Simulation summary

With HSE12s, we obtain for BaAgZnIn (R3m, rhombohedral) a calculated E_gap of 0.00 eV. Experimentally, Zn2TaN3 (alloy, P63mc) has a band gap of 2.4 eV (film, UV-Vis absorption). With hybrid DFT (HSE06), we obtain for Zn₂TaN₃ (Cmc2₁, orthorhombic) a calculated E_gap of 3.61 eV. Calculations on Cs₂PoI₆ (I4/m, tetragonal) (+3% biaxial strain in the (001) plane) with DFT (r2SCAN) (remark: without LO-TO splitting) yield a highest-frequency Γ mode without LO–TO splitting of 137 cm-1. Calculations on LiZn₂GaSe₄ (I4̄2m, tetragonal) with MACE-MPA-0 (machine-learned potential) yield a single-crystal elastic constant C44 of 32.31 GPa, a polycrystalline Poisson's ratio ν (Hill average) of 0.292, a longitudinal acoustic velocity (polycrystalline average) of 4.088 km/s, a polycrystalline transverse sound velocity of 2.218 km/s and a Θ_D (elastic) of 256.1 K.